First-principles data

Ba2NaAgCu2O4 (P-1), Zn substituting for Cu (6-fold site), 1 in 6 / PET-OMat-S (machine-learned potential) / ΔE_sub: -0.05 eV
RhCo2Ni2 (Immm) / DFT (PBEsol) / mass density: 10.07 g cm⁻³ / mean nearest-neighbour distance: 2.418 Å / a-axis length: 2.521 Å / unit-cell parameter b: 3.523 Å / c lattice constant: 12.55 Å / average distance d_avg from Co to the 12 nearest atoms: 2.483 Å
Cd4TeSe3 (P6_3mc, hexagonal) / DFT (PBEsol) / formation energy: -0.50 eV atom⁻¹
SnSi2O6 (C2, monoclinic), neutral tin-site vacancy, periodic cell with 36 atoms / B3LYP / calculated HOMO-LUMO gap: 3.141 eV / net spin magnetization integrated over the cell: 4 Bohr magnetons / maximum atom-resolved spin moment: 0.730 Bohr magnetons
β-Si3N4 (P63/m), (0001) surface, 7.3 Å film / DFT (PBEsol) / electron affinity: 3.88 eV [experiment: Si3N4 (amorphous): electron affinity = 2.1 eV]
pyrite-type platinum diantimonide, neutral antimony-site vacancy, supercell of 24 atoms, under antimony-rich conditions / rev-vdW-DF2 (remark: doubtful: it includes the strain energy of another functional's geometry) / defect formation energy: 2.46 eV
Hf2Nb3(010) surface (Fmmm, orthorhombic), 7.4 Å thick / DFT (PBEsol) (remark: doubtful: it includes the strain energy of another functional's geometry) / γ_surf: 2.04 J m⁻²
gamma-molybdenum monocarbide(11-20) surface (P-6m2, hexagonal), 8.7 Å thick / AM05 / density of states within about 0.2 eV of the Fermi energy: 0.465 states/eV per atom
MnFe3Co2Ni10 (Pmm2, orthorhombic), dopants on mutually distant sites / DFT-LDA (remark: doubtful: it includes the strain energy of another functional's geometry) / pair binding energy (negative = bound): -0.103 eV
PtPdSi(100) surface (I-4m2, tetragonal), 10.2 Å thick / DFT (PBEsol) / calculated electronic band gap: 0.00 eV
β-Li3PO4 (Pmn21) / rSCAN / calculated largest energy gap near the Fermi level: 6.427 eV / calculated HOMO-LUMO gap: 6.427 eV [experiment: Li3PO4 (Pnma): optical gap = 8.37 eV (single crystal, 78 K, optical absorption edge at K = 100 cm-1)]
1T-TaS2 (P-3m1), Bi substituting for Ta, 11.1% Bi / vdW-DF-cx (remark: doubtful: the cells may differ in a second way, such as a distortion that only some of them made, so their differences needn't come from the stated change) / density of states within about 0.4 eV of the Fermi energy: 0.315 states/eV per atom